Cs4K2CuSi2O8 (P42/mnm): theory against experiment

### Volume
| source | value | notes |
|---|---|---|
| experiment | 19.41 Å³/atom | diffraction |
| r²SCAN+U | 19.68 Å³/atom | calculated |
| r2SCAN meta-GGA | 19.67 Å³/atom | calculated |